Computed values

BaCaSn2O6 (space group P4/mmm) / PBE / bulk modulus: 140 GPa
cubic barium titanate (space group Pm-3m), optimized from Pm-3m input geometry / rigid-ion Morse (force field) / bulk modulus: 163 GPa [measured: bulk modulus = 200 GPa (cubic perovskite)]
In2Ga3Sb5 (space group R3m) / PET-MAD-S 1.6 (machine-learned potential) / bulk modulus: 45 GPa
ScNiBi (space group F-43m), lattice fixed to that of YNiBi / PBEsol / bulk modulus: 60 GPa
Li7Pb2 (space group Cmmm) / PBE / bulk modulus: 24 GPa
ScGaAl2N4 (space group P3m1) / PET-OMAD-S (machine-learned potential) / bulk modulus: 175 GPa
rock-salt YSb (space group Fm-3m) / PBEsol / bulk modulus: 65 GPa [measured: bulk modulus = 58 GPa (synchrotron powder X-ray diffraction under pressure)]
Al12P6As3BiSb2 (space group P1) / PET-OMat-S+D3(BJ) (machine-learned potential) / bulk modulus: 71 GPa
B4PN3 (space group P-43m) / MACE-MPA-0 (machine-learned potential) / bulk modulus: 222 GPa
BiRuO3 (space group R3c) / SevenNet-l3i5 (machine-learned potential) / bulk modulus: 138 GPa
ScLiSTe (space group Pmm2) / PBEsol / bulk modulus: 54 GPa
In4PAs2Sb (space group Cm) / PET-MAD-S 1.6+D3(BJ) (machine-learned potential) / bulk modulus: 56 GPa
Cu (space group Fm-3m) / PBE+D3(BJ) / bulk modulus: 165 GPa [measured: bulk modulus = 142 GPa (0 K)]
GaVCGe (space group R3m) / PET-OMat-S (machine-learned potential) / bulk modulus: 98 GPa
γ-nickel / PBEsol (remark: doubtful) / bulk modulus: 228 GPa [measured: bulk modulus = 180 GPa (fcc)]
Hf5NbN6 (space group C2/m) / MACE-MPA-0 (machine-learned potential) / bulk modulus: 278 GPa